Within r2SCAN, AgHF2 (No. 194) (biaxial ε_∥ = +1.6%, (0001) plane) is found to have an electron band mass of 0.57 m_0. TiCaF6 (No. 166) was studied in PBEsol, where its calculated band gap equals 4.25 eV. NiCo3 (No. 166) (biaxial ε_∥ = +3%, (0001) plane) was studied in LDA, where its magnetic moment equals 1.36 μ_B/atom. Cl (No. 64) (uniaxially strained by +1.5% along [100]) was studied in rev-vdW-DF2, where its cell volume per atom equals 25.8 Å³ per atom. As measured, unstrained Cl (Cmce) has a volume of 28.35 Å³/atom (100 K, diffraction). Within r²SCAN-L, Rh (No. 63) is found to have a calculated band gap of 0.00 eV. When Rh (Fm-3m) is measured, the band gap is 0 eV (a metal, no gap). Within PBEsol, CdZn2Y2 (No. 127) (remark: without LO-TO splitting) is found to have a highest-frequency Γ mode without LO–TO splitting of 209 cm-1. ScAgMgSe3 (No. 8) was studied in PBEsol (remark: doubtful), where its electron band mass equals 0.32 m_0. Within rev-vdW-DF2, ordered MoReS0.5Se3.5 (No. 8) is found to have a cell volume per atom of 20.1 Å³ per atom. Within HSE03, Re2Co2Pd2GaAl (P-4m2) is found to have a magnetic moment of 0.74 μ_B/atom. Within PET-OMat-S (machine-learned potential), Ni3Fe4Pt (No. 5) is found to have a cell volume per atom of 12.0 Å³ per atom. Within PET-OMat-S (machine-learned potential), Ga4NP2As (Cm) (+3% uniaxial strain along [001]) is found to have a strain energy per atom of 6.474 meV/atom and a uniaxial stress (+ tensile, − compressive) of 3.717 GPa. Within PET-OMAD-S+D3(BJ) (machine-learned potential), P (No. 166) (uniaxially strained by +1.2% along [0001]) is found to have a cell volume per atom of 19.4 Å³ per atom. In the lab, unstrained P (Cmce) shows a volume of 19.03 Å³/atom (293 K, diffraction). Within BEEF-vdW, BaO4 (No. 10) (cell parameters taken from SrO4) (remark: doubtful: a missing or small moment may come from starting with too little spin, or none) is found to have a density of states N(E) averaged over approximately E_F ± 0.2 eV of 1.577 states/eV per atom. Within r²SCAN+rVV10, InBiAs2 (No. 160) is found to have a density of states N(E) averaged over approximately E_F ± 0.2 eV of 0.457 states/eV per atom and a mean carrier speed at the Fermi energy of 6.100 10⁵ m/s. GaPt2Mg4Ge (No. 187) was studied in HSE06, where its density of states N(E) averaged over approximately E_F ± 0.2 eV equals 0.129 states/eV per atom. Within OFR2, CuTcF6 (No. 148) (biaxial ε_∥ = +1.5%, (0001) plane) (remark: doubtful: the average over energy may be far from the value at the Fermi level itself, and can even change the other way) is found to have a density of states N(E) averaged over approximately E_F ± 0.2 eV of 1.512 states/eV per atom. LiCuIn2Se2S2 (C2) was studied in PBEsol+D3, where its cell volume per atom equals 22.6 Å³ per atom. Ta3As4 (No. 139) was studied in MACE-MPA-0 (machine-learned potential), where its c44 equals 100.1 GPa, its Poisson's ratio (Hill) equals 0.237, its isotropic aggregate V_P equals 5.071 km s⁻¹, its speed of sound (shear waves, polycrystal) equals 2.977 km s⁻¹ and its Debye temperature from elastic constants equals 381.9 K. Within PBEsol, YBa4SbS8 (No. 65) is found to have a cell volume per atom of 27.9 Å³ per atom. Within PET-OMat-S (machine-learned potential), In3PAs2 (Pm) (Pm order with 44% unlike pairs) is found to have a K_0 of 51 GPa. hexagonal NiSrO3 (uniaxially strained by -1.5% along [1-100]) was studied in HSE06, where its strain averaged over the two transverse directions equals 0.316 %. Within HSE06+D3, C6H10S2 (No. 14) (biaxial ε_∥ = +1.5%, (001) plane) is found to have a cell volume per atom of 11.0 Å³ per atom. CdAlSbSe (R3m) was studied in PBEsol, where its softest optical mode frequency at q = 0 (negative if unstable) equals 39.93 cm-1. AlIn2Se4 (No. 82) was studied in PBEsol, where its cell volume per atom equals 28.2 Å³ per atom.